DFT results

PET-OMat-S (machine-learned potential) predicts that GeSiCSn in P3m1, No. 156 has an energy of formation of 0.38 eV per atom.
LDA gives Sn2S3Se in C2/m, No. 12 (remark: doubtful: it includes the strain energy of another functional's geometry) an energy of formation of -0.47 eV per atom.
vdW-DF2 predicts that In9Al2GaSe12 in P31m (remark: doubtful: it includes the strain energy of another functional's geometry) has an energy of formation of -0.53 eV per atom.
r²SCAN gives schiavinatoite (BNbO4) (remark: doubtful: it includes the strain energy of another functional's geometry) an energy of formation of -2.84 eV per atom.
PET-MAD-S 1.6 (machine-learned potential) gives Cd4Mg2Te5S in Cm, No. 8 an energy of formation of -0.81 eV per atom.
MACE-MPA-0 (machine-learned potential) gives GaIn3N2As2 in Cmm2, No. 35 an energy of formation of 0.01 eV per atom.
r²SCAN gives SnHfO4 in Pmma, No. 51 (remark: doubtful: it includes the strain energy of another functional's geometry) an energy of formation of -2.47 eV per atom.
LDA predicts that bismuth selenochloride (BiSeCl) in Pnma, No. 62 (remark: doubtful: it includes the strain energy of another functional's geometry) has an energy of formation of -0.72 eV per atom.
r²SCAN predicts that AlIn4Sb5 in I-4, No. 82 (remark: doubtful: it includes the strain energy of another functional's geometry) has an energy of formation of -0.25 eV per atom.
GGA-PBEsol predicts that Ca4TeSe3 in Pm-3m, No. 221 has an energy of formation of -1.91 eV per atom.
r2SCAN+SOC predicts that Nb3S4 in P6_3/m, No. 176 (remark: doubtful: it includes the strain energy of another functional's geometry) has an energy of formation of -1.33 eV per atom.
LAK gives Ga4SbAs2P in P-42m, No. 111 an energy of formation of -0.41 eV per atom.
AM05 predicts that Cd2Hg2SeTe3 in P3m1 (remark: doubtful: it includes the strain energy of another functional's geometry) has an energy of formation of -0.28 eV per atom.
MACE-MPA-0 (machine-learned potential) gives CdZnSSe in P3m1 an energy of formation of -0.65 eV per atom.
As measured, SnSe2 (P-3m1) has a formation enthalpy of -120 kJ/mol, or -0.43 eV/atom (298 K, thermochemical tables). SevenNet-0 (machine-learned potential) predicts that SnSe2 in Fd-3m has an energy of formation of -0.37 eV per atom.
PBE+D3(BJ) predicts that Ga2AlTl3Se5Te in Cm, No. 8 has an energy of formation of -0.35 eV per atom.